Simulation summary

formula & space group & system & experiment & functional & remark & net magnetic moment [μB per atom] \\
\hline
LuTbMn$_4$ intermetallic & F-43m & - & - & PBEsol & - & 0.68 \\
alpha-HFeO$_2$ & - & ε$_{biax}$ = +3% in the (010) plane & - & WC & - & 0.00 \\
cesium magnesium chromium fluoride (CsMgCrF$_6$) & Imma & - & - & PBE+U & - & 0.33 \\
MnFe2Pd3 & P4/mmm & +3% shear strain between [001] and [100] & - & PBE & - & 1.82 \\
Ti$_4$NiCu$_3$Al$_4$ intermetallic & Pm & ε$_{biax}$ = +0.75% in the (001) plane & - & PBE & - & 0.35 \\
rubidium chromium platinum fluoride (Rb$_4$CrPtF$_{12}$) & R-3m & lattice fixed to that of K$_4$CrPtF$_{12}$ & - & PBE & - & 0.11 \\
chromium titanium tantalum nitride (CrTiTaN$_3$) & P-3m1 & - & - & WC & - & 0.35 \\
beryllium tantalum vanadium phosphide (Be$_2$TaVP$_2$) & P-6m2 & - & - & LDA & - & 0.03 \\
chromium nitride (CrN) & I4/mmm & ε$_{biax}$ = -2.4% in the (001) plane & - & r2SCAN & - & 0.00 \\
nickel bromide (NiBr$_2$) & P-3m1 & initialized in the C2/m phase & - & rev-vdW-DF2 & - & 0.67 \\
Fe & I4/mmm & -1.2% biaxial strain in the (110) plane & Fe (bct, I4/mmm): saturation moment per atom 2.2 μB (40 K, 0.8 nm film on MgO(001), Au capped, polarised neutron reflection) & PBEsol & - & 0.00 \\
V2Ir2O7 & Fd-3m & - & - & r2SCAN & - & 0.38 \\
CoAg intermetallic & R-3m & - & - & PBEsol & - & 0.84 \\
ordered W$_{0.5}$Mo$_{0.5}$Co$_3$ & P-6m2 & ε$_{biax}$ = -1% in the (0001) plane & - & PBEsol & - & 0.18 \\
FePd intermetallic & Pm-3m & - & Fe0.5Pd0.5 (alloy, Fm-3m): saturation moment per atom 1.586 μB & PBEsol & not the ground state & 1.69 \\
CoTi intermetallic & Pm-3m & lattice fixed to that of CoFe & - & r2SCAN+rVV10 & doubtful & 0.44 \\
H$_2$PbRu$_2$As$_2$O$_{10}$ & C2/m & - & - & LAK & not the ground state & 0.12 \\
gadolinium boride (GdB$_6$) & Pm-3m & at 2.5 GPa & - & LDA & - & 0.96 \\
Mo$_2$Fe intermetallic & Fmmm & ε = +3% along [001], all other strain components zero & - & vdW-DF-C09 & - & 0.72 \\
YMn6Co6 & C2/m & - & - & PBE & - & 0.00 \\
Co$_2$AgCu$_2$ intermetallic & R-3m & ε$_{biax}$ = +1.2% in the (0001) plane & - & PBE & - & 0.67 \\
TiWCN & P3m1 & - & - & HSE06 & - & 0.25 \\
ordered CoGe$_{0.4}$Si$_{0.6}$ & C2/m & - & - & r2SCAN & doubtful: it relaxed to a cell whose proportions differ from the given one's by over 8% & 0.46 \\
niobium titanium oxide (NbTiO$_4$) & Pc & - & - & PBE & - & 0.16 \\